Calculated properties

PET-OMat-S (machine-learned potential) gives CuCo2 [I4/mcm] a volume of 11.8 Å³/atom.
PET-OMat-S (machine-learned potential) predicts that Al8MoCr [C2/m] (remark: without LO-TO splitting) has a highest zone-center phonon of 367 cm-1.
GFN1-xTB (tight binding) gives wurtzite BP a bulk modulus of 163 GPa. Experiment gives BP (zinc blende, F-43m) a bulk modulus of 173 GPa (elastic measurements).
PBE gives MgHgZn2S4 [P3m1] (P3m1 order with 10% unlike pairs) an energy relative to the P3m1 order with 20% unlike pairs of -0.165 meV/atom.